First-principles data

| Compound | Space group | Case | Theory | Total magnetic moment per atom [μB/atom] | experiment |
|---|---|---|---|---|---|
| GaCrS<sub>2</sub>Cl<sub>2</sub> | Pmm2, orthorhombic | - | rev-vdW-DF2 | 0.50 | - |
| SrCr2As2 | I4/mmm | +3.6% uniaxial strain along [001] | BLYP | 0.00 | - |
| GdCo3B2 | P6/mmm | -1.5% uniaxial strain along [0001] | LDA (VWN) | 1.16 | unstrained GdCo3B2 (P6/mmm): saturation moment per atom 1.15 μB (magnetization) |
| ReWSe<sub>2</sub>Te<sub>2</sub> | P3m1, trigonal | - | LDA | 0.00 | - |